C10H14B2Cl4N2O4Pt (P-1): calculated and measured properties

Volume. In the lab it is 11.71 Å³/atom (293 K, diffraction) and 11.96 Å³/atom (293 K, diffraction). Calculations give 11.07 Å³/atom with r2SCAN+rVV10.